DFT results

| Compound | Symmetry | Case | Functional | Remark | Result | experiment |
|---|---|---|---|---|---|---|
| WB2 | Pmmn | - | rev-vdW-DF2 | - | atomic volume 10 Å^3/atom | WB2 (P6/mmm): volume 8.03 Å³/atom (diffraction) |
| ordered Hf0.5Zr0.5PtS4 | C2/m | - | HSE06+D3(BJ) | - | enthalpy of formation -1.2 eV atom⁻¹ | - |
| Rh3Co | Pm-3m | - | DFT-PBEsol | - | magnetic moment per atom 0.7 μB/atom | - |
| ZnIr2Zr | P4/mmm | +1.5% biaxial strain parallel to (110) | HSE12s | - | N(E) within ~0.2 eV of EF 0.178 states/eV per atom; ⟨vF⟩ 5.526 10⁵ m/s; strain energy 9.021 meV atom⁻¹; average in-plane normal stress (+ tensile, − compressive) 5.974 GPa | - |
| 3R-MoS2 | R3m | +2.4% shear, axes [1-100] and [0001] | rVV10 | - | strain energy 0.544 meV atom⁻¹; shear stress component 0.409 GPa | - |
| Sn3Co6NbZr2 | Immm | - | r2SCAN+rVV10 | - | N(E) within ~0.4 eV of EF 0.143 states/eV per atom; DOS spin polarization near EF 94.37 %; max. atomic spin moment ms 1.332 Bohr magnetons | - |
| B2 AuZn | Pm-3m | - | DFT-r2SCAN | - | N(E) within ~0.2 eV of EF 0.224 states/eV per atom; ⟨vF⟩ 15.87 10⁵ m/s | - |
| ZnCoHf | Cmcm | -0.75% [100] uniaxial strain | DFT-PBEsol | - | theoretical band-gap energy 0.0 eV | - |
| CoMg | P4/mmm | - | PBEsol+DMFT | - | largest lasting magnetic moment of any d shell in the paramagnetic regime 0.991 Bohr magnetons; largest instantaneous d-electron local moment 1.527 Bohr magnetons; effective mass enhancement 3.558 | - |
| ordered Mg0.5Cd0.5Se | P-4m2 | - | WC | - | enthalpy of formation -0.9 eV atom⁻¹ | - |
| Y2Pt6B | Fm-3m | - | DFT-HSE06 | - | enthalpy of formation -1.1 eV atom⁻¹ | - |
| Ga7P3As3Sb | R3m | +1.2% [0001] uniaxial strain | MACE-MPA-0 (machine-learned potential) | - | atomic volume 23 Å^3/atom | - |
| Ta4RhCu | Cmmm | - | DFT-PBEsol | without LO-TO splitting | maximum zone-center phonon frequency (no LO-TO splitting) 179 cm^-1 | - |
| YGaCO | R-3m | on the lattice of YAlCO | DFT-PBEsol | without LO-TO splitting | maximum zone-center phonon frequency (no LO-TO splitting) 671 cm^-1 | - |
| Nb6CN2 | P-31m | - | BLYP | - | enthalpy of formation -0.9 eV atom⁻¹ | - |
| Ca2HfZrSb4 | P2/m | - | DFT-PBEsol | - | enthalpy of formation -0.8 eV atom⁻¹ | - |
| Cd2Sn2S3Se | Cm | - | SevenNet-l3i5 (machine-learned potential) | - | atomic volume 26 Å^3/atom | - |
| Sn3Pb3Se2Te4 | C2/m | (010) in-plane biaxial strain of +3%, no out-of-plane cell relaxation | SevenNet-0 (machine-learned potential) | - | softest optical mode frequency at q = 0 (negative if unstable) -44.25 cm^-1 | - |
| CdZn2SeTe2 | Imm2 | - | DFT-r2SCAN | - | theoretical band-gap energy 1.4 eV | - |
| Cu2SnS3 | Cc | +1% uniaxial strain along [001], other dimensions held | HISS | - | theoretical band-gap energy 1.4 eV | - |
| Fe3MnCo4 | Im-3m | - | DFT-HSE06 | - | N(E) within ~0.4 eV of EF 0.164 states/eV per atom; DOS spin polarization near EF 17.19 %; GH 122.7 GPa; Hill-averaged Young's modulus 292.8 GPa; Γ-point frequency of the computational cell's topmost phonon branch 320.0 cm^-1; max. atomic spin moment ms 3.653 Bohr magnetons | - |
| ordered In0.75Ga0.25P0.25Sb0.75 | R3m | - | DFT-PBEsol | - | bulk elastic modulus 49 GPa | - |
| Au3Ti2 | C2/m | - | DFT-PBEsol | without LO-TO splitting | maximum zone-center phonon frequency (no LO-TO splitting) 229 cm^-1 | - |
| AlMoB MAB phase | Cmcm | - | DFT-PBEsol | - | resistivity ρ at 300 K 21 micro-ohm cm | resistivity 64 μΩ cm (single crystal, 300 K) |